Calculated properties

Q: What does r2SCAN meta-GGA give for triclinic Al₄Ga₃TlI₁₆ (space group P1, no. 1)?
A: The ρ_calc is 3.95 g/cm³, the decomposition energy (negative if stable) is -1 meV per atom and the cohesive energy is 2.57 eV per atom.

Q: What does r²SCAN+rVV10 give for a trigonal ZnMgP₂S₆(0001) slab (space group P3̄1c, no. 163)?
A: The γ_surf is 0.13 J m-2.

Q: What does r²SCAN+rVV10 give for trigonal SnHg₂ (space group P3̄m1, no. 164)?
A: The volume is 24.9 Å³ per atom.

Task: estimate the HSE06+D3 result for tetragonal In₂ZnSiSb₄ (space group I4̄2m, no. 121).
Answer: volume 29.7 Å³ per atom

Q: What does phonons alone in r²SCAN, at 300 K give for orthorhombic ZnSc₂B₆ (space group Cmmm, no. 65)?
A: The electronic mean free path ℓ at T = 300 K from r²SCAN, with any spin–orbit coupling correction included is 13.6 nm and the phonon-limited electrical resistivity at 300 K is 14.87 μΩ cm.

Q: What does DFT (PBEsol) give for the (10-10) surface of Sc2VMoC4 (space group P63/mmc)?
A: The work function φ is 3.44 eV.

Task: estimate the AMSET without the carriers' screening of phonons (r²SCAN's bands fitted to HSE06's, with spin-orbit coupling) result for monoclinic Sn₂PbGeTe₄ (space group Cm, no. 8) (temperature: 600, bands: hse06, carriers: electrons, doping: 19).
Answer: electron mobility at 600 K (AMSET) 209 cm2/V·s, electron mobility μe at 600 K along the second-highest-mobility axis (AMSET) 181 cm2/V·s, polar optical phonon (POP) fraction of intrinsic electron scattering at 600 K 83 %, 1/τ_POP (electrons, pure crystal, 600 K) 39.6 per ps, electron mobility at n = 10¹⁹ cm⁻³ and 600 K (AMSET) 193 cm2/V·s and electrical conductivity σ calculated with AMSET for 10¹⁹ cm⁻³ electron doping at 600 K 310 S/cm

Task: estimate the rev-vdW-DF2 result for NaCs₂SbCl₆ double perovskite (space group Fm3̄m, no. 225).
Answer: volume 31.0 Å³ per atom

Q: What does a fit to the RPA's screening (on r²SCAN's bands) give for monoclinic NH₄In₄IBr₄ (space group Cm, no. 8)?
A: The inverse range of the dielectric screening is 1.13 Å⁻¹.

Task: estimate the HSE06 hybrid DFT result for trigonal AlGa₂ZnLaP₄O (space group P3m1, no. 156).
Answer: calculated direct band gap 2.06 eV and ρ_calc 4.26 g/cm³

Q: What does r²SCAN+rVV10 give for triclinic Sc₁₀O₆Se₉ (space group P1̄, no. 2) (temperature: 300)?
A: The r2SCAN Boltzmann-transport lattice thermal conductivity κl along the best-conducting direction at 300 K is 3.00 W m⁻¹ K⁻¹, the average lattice thermal conductivity κL at 300 K without isotope scattering (Boltzmann transport equation, r2SCAN) is 2.83 W m⁻¹ K⁻¹, the four-phonon scattering fraction for heat-carrying modes at 300 K from the Boltzmann transport equation with r2SCAN is 5.8 %, the phonon mean free path at 50% cumulative lattice thermal conductivity at 300 K (BTE, r2SCAN) is 48.8 nm, the a-axis lattice thermal conductivity at 300 K (r2SCAN, phonon BTE) is 2.92 W m⁻¹ K⁻¹ and the BTE-calculated b-direction phonon thermal conductivity κph at 300 K in r2SCAN is 2.88 W m⁻¹ K⁻¹.

Task: estimate the r2SCAN meta-GGA result for monoclinic MoCsBr₄ (space group P2/m, no. 10).
Answer: volume 36.0 Å³ per atom

Q: What does r2SCAN meta-GGA give for a hexagonal NbLiTe₂(0001) slab (space group P6₃/mmc, no. 194)?
A: The γ_surf is 0.39 J m-2.

Task: estimate the r²SCAN+D4 result for rhombohedral Sb₈Se₃ (space group R3̄m, no. 166).
Answer: total magnetic moment per atom 0.00 Bohr magnetons per atom

Q: What does a learned potential, quasi-harmonic to first order, on a structure that the potential relaxed and DFT didn't give for cubic ZnCo₂Ti₃ (space group Fd3̄m, no. 227)?
A: The coefficient of linear thermal expansion parallel to c at 300 K (machine learning force field) is 10.3 ppm/°C.

Q: What does r²SCAN+rVV10 give for monoclinic Hg₃TeSe₂ (space group Cc, no. 9)?
A: The total magnetic moment per atom is 0.00 Bohr magnetons per atom.

Task: estimate the r²SCAN+rVV10 result for Nd14Bi6O15 (space group P-4m2).
Answer: ΔHf -2.97 eV per atom

Task: estimate the r²SCAN+rVV10 result for LiCuAsP3 (space group P-1).
Answer: bulk modulus 65 GPa

Q: What does HSE06 hybrid DFT give for hexagonal Nb₇Li₃O₁₉ (space group P6₃, no. 173)?
A: The ΔHf is -2.64 eV per atom.

Task: estimate the r2SCAN meta-GGA result for a tetragonal Ga₄ZnMg₂(101) slab (space group I4/mmm, no. 139).
Answer: work function φ 4.37 eV

Q: What does r2SCAN meta-GGA give for the (0001) surface of CuGeAsSe (space group R3m)?
A: The γ_surf is 0.37 J m-2.

Q: What does r²SCAN+rVV10 give for MgGa2SiP4 (space group I-42m)?
A: The ΔHf is -0.50 eV per atom.

Task: estimate the HSE06 hybrid DFT result for tetragonal BeZn₂Se₂Br₂ (space group P4̄m2, no. 115).
Answer: calculated band gap 3.88 eV

Q: What does r2SCAN meta-GGA give for orthorhombic ZnCN₂ (space group Cmc2₁, no. 36)?
A: The volume is 13.1 Å³ per atom.
When ZnCN2 (I-42d) is measured, the volume is 13.16 Å³/atom (293 K, diffraction).